First-principles data

Compound  Space group  Case  Theory  Volume per atom [A^3/atom]  experimental value
MnTe  P63/mmc  -  LDA  21.5  MnTe (Fm-3m): volume 26.73 Å³/atom (diffraction)
GeMoPt  I4mm, tetragonal  -  optB86b-vdW  15.5  -
MgI2O6  P21  -  MACE-MPA-0+D3(BJ) (machine-learned potential)  14.5  -
InGa4AlP6 (indium gallium aluminum phosphide)  R3, rhombohedral  -2% biaxial strain in the (0001) plane  r2SCAN+D3(BJ)  20.2  -